Simulation summary

Compound, Symmetry, System, Method, Average volume per atom [Å3/atom], expt.
Mn2TiSnO6, R3, -, rigid-ion Morse (force field), 11.3, -
ordered Sn₀.₂₅Si₀.₇₅C, No. 160, -, SevenNet-0 (machine-learned potential), 12.6, -
TlCl, Pm-3m, -, GGA-PBEsol, 26.6, volume 29.68 Å³/atom (diffraction)
Hf2Ge, I4/mcm, +3% biaxial strain in the (100) plane, r²SCAN, 19.9, -
ordered GeZr₀.₅Ti₀.₅O₄, No. 3, -0.75% equibiaxial strain in (001), r²SCAN, 11.6, -
ordered Ba₀.₅Ca₀.₅TiO₃, No. 225, -1.5% equibiaxial strain in (111), GGA-PBEsol, 11.8, -
barium lead zirconium oxide (BaPbZr₂O₆), No. 25, -, SevenNet-l3i5 (machine-learned potential), 15.4, -
TiSi, Cmmm, -, LDA, 13.8, -
NaCl-type RbBr, -, -, PBE+SOC, 43.1, volume 40.65 Å³/atom (diffraction)
kesterite Ag₂ZnSnS₄, -, -, r2SCAN+D3(BJ)-ATM, 22.7, -
α-MoGe₂, -, +3% equibiaxial strain in (001), SevenNet-0 (machine-learned potential), 16.6, unstrained MoGe2 (Pnma): volume 15.65 Å³/atom (diffraction)
CuCrS2, R-3m, -1% uniaxial strain along [0001], GGA-PBEsol, 17.6, "unstrained CuCrS2 (R3m): volume 16.35 Å³/atom (300 K, diffraction)"
ordered W₀.₅Mo₀.₅S₀.₇₅Se₁.₂₅, No. 8, +2% equibiaxial strain in (100), PBE+D3(BJ), 19.5, -
Sn2HgSeTe2, P-3m1, -1.5% biaxial strain in the (0001) plane, PET-MAD-S 1.6 (machine-learned potential), 29.0, -
ordered W₀.₅Mo₀.₅S₂, No. 164, -, rev-vdW-DF2, 18.1, -
WTiV2O8, C2/m, -, PET-OMat-S (machine-learned potential), 11.1, -